## SiGe3S6Se2 (P1)
r2SCAN+D3(BJ) results
mean distance from Ge to its 4 nearest neighbours: 2.260 Å

## rhombohedral Cd5ZnSSe5 (No. 146)
HSE12s results
lowest optical phonon at the zone centre (negative if imaginary): 40.63 cm⁻¹

## rhombohedral In2CO (No. 166)
DFT-LDA results
volume: 14.5 Å³ per atom

## cubic MgZnIn (No. 216)
rMS-RPBEl results
volume: 22.2 Å³ per atom

## orthorhombic Sc2AgCu (No. 63)
GGA-PBEsol results
phonon-limited resistivity at 300 K: 26.4 μΩ cm

## monoclinic CaWO4 (No. 13)
HSE06+BSE results
binding energy of the lowest direct exciton: 1.402 eV
energy of the lowest bright exciton: 3.663 eV
refractive index at 589 nm with excitons: 2.141
observed: CaWO4 (tetragonal, I41/a): refractive index = 1.92 (anisotropic)

## triclinic Cs2Hg3Hf2S8 (No. 2)
HSE results
density: 5.232 g/cm³
mean distance to the nearest neighbour: 2.557 Å
lattice constant a: 6.797 Å
lattice constant b: 8.191 Å
lattice constant c: 9.359 Å
mean distance from the Hf site to its 4 nearest neighbours: 2.398 Å

## monoclinic SrSnS2 (No. 6)
ωB97X results
remark: doubtful
calculated smallest direct gap: 4.335 eV

## orthorhombic AcLuSe3 (No. 63)
r²SCAN results
hole mass (harmonic mean over directions): 0.438 m_e

## HfTiC2 (Pmmn)
HSE results
density of states within about 0.2 eV of the Fermi level: 0.086 states/eV per atom

## orthorhombic Ta7Mo (No. 65)
PET-OMat-S (machine-learned potential) results
volume: 17.9 Å³ per atom

## monoclinic KAgC2N2 (No. 12)
HSE06+BSE results
binding energy of the lowest direct exciton: 1.782 eV
energy of the lowest bright exciton: 3.020 eV
refractive index at 589 nm with excitons: 1.800
observed: KAgC2N2 (P-31c): refractive index = 1.492 (powder, at 589 nm, in the basal plane, grain immersion in index oils)

## monoclinic ordered Ga0.75Al0.25Sb0.25P0.75 (No. 6)
GGA-PBEsol results
bulk modulus: 75 GPa

## TiCuGe (P-62m)
DFT-LDA results
density of states within about 0.2 eV of the Fermi level: 0.848 states/eV per atom

## monoclinic Cs2BaCaZnSe4 (No. 8), (010) biaxial strain, ε = +1%
DD-r2SCANH results
calculated smallest direct gap: 3.454 eV

## tetragonal Mg4Zn3O7 (No. 139), (001) biaxial strain, ε = -3%
GGA-PBEsol results
lowest optical phonon at the zone centre (negative if imaginary): 87.60 cm⁻¹
mean lattice thermal conductivity at 300 K: 13.05 W/(m K)
lattice thermal conductivity across the c axis at 300 K: 16.46 W/(m K)
mean lattice thermal conductivity at 300 K with a single isotope of each element: 13.65 W/(m K)

## tetragonal YCoNiB2 (No. 119)
GGA-PBEsol results
bulk modulus: 151 GPa

## cubic ordered Ge2.5Si0.5N4 (No. 216), (111) biaxial strain, ε = +1.5%
r²SCAN results
lowest optical phonon at the zone centre (negative if imaginary): 144.1 cm⁻¹
mean lattice thermal conductivity at 300 K: 35.48 W/(m K)
lattice thermal conductivity across the c axis at 300 K: 34.64 W/(m K)
lattice thermal conductivity along the c axis at 300 K: 37.15 W/(m K)
mean lattice thermal conductivity at 300 K with a single isotope of each element: 37.23 W/(m K)

## orthorhombic YAl3N4 (No. 25)
r²SCAN results
remark: without LO-TO splitting
highest zone-center phonon: 776 cm⁻¹

## RuAl2 (Fddd), -0.5% biaxial strain in the (100) plane
MACE-MPA-0 (machine-learned potential) results
remark: without LO-TO splitting
highest zone-center phonon: 384 cm⁻¹

## delafossite CuAlO2 (No. 166)
MACE-MPA-0 (machine-learned potential) results
remark: without LO-TO splitting
highest zone-center phonon: 723 cm⁻¹
observed: highest zone-centre phonon = 767 cm⁻¹ (delafossite, powder, Raman spectroscopy)

## monoclinic OsRuFe2P8 (No. 12), +2% [001] uniaxial strain
SevenNet-0+D3(BJ) (machine-learned potential) results
remark: without LO-TO splitting
highest zone-center phonon: 424 cm⁻¹

## tetragonal BaFe2PAs (No. 107), -1.5% [100] uniaxial strain
GGA-PBEsol results
remark: without LO-TO splitting
highest zone-center phonon: 430 cm⁻¹

## ScZr2N3 (Immm)
GGA-PBEsol results
volume: 11.6 Å³ per atom

## rhombohedral TlSnF3 (No. 148)
DFT-LDA results
formation energy: -2.12 eV per atom

## SrIrFeGe2 (F222)
GGA-PBEsol results
remark: doubtful: it relaxed to a cell whose proportions differ from the given one's by over 8%
density of states within about 0.4 eV of the Fermi level: 0.678 states/eV per atom
spin polarisation near the Fermi level: -37.43 %
highest zone-centre vibration of the computed cell: 277.4 cm⁻¹
largest spin moment on one atom: 0.723 μB

## Au2SbAsS4 (P1)
GGA-PBEsol results
calculated band gap: 0.71 eV

## trigonal BaAu2Te2 (No. 164)
rev-vdW-DF2 results
lowest optical phonon at the zone centre (negative if imaginary): -27.62 cm⁻¹

## FrRbCuAgTe2 (C2/m)
HSE results
density: 5.744 g/cm³
mean distance to the nearest neighbour: 3.055 Å
lattice constant a: 23.77 Å
lattice constant b: 4.674 Å
lattice constant c: 8.137 Å
β of the conventional cell: 109.9 °

## cubic Be3HgTe4 (No. 215), (110) biaxial strain, ε = +3%
GGA-PBEsol results
remark: doubtful
static dielectric constant: 12.1

## monoclinic BaAgSbSe3 (No. 11)
DFT-LDA results
remark: doubtful: it includes the strain energy of another functional's geometry
formation energy: -0.81 eV per atom

## rhombohedral CuGePS (No. 160)
PET-OMAD-S (machine-learned potential) results
shear modulus (Hill average): 36.73 GPa
Young's modulus (Hill average): 96.24 GPa
elastic constant C11: 133.3 GPa
elastic constant C12: 58.73 GPa
elastic constant C13: 52.29 GPa
elastic constant C33: 170.5 GPa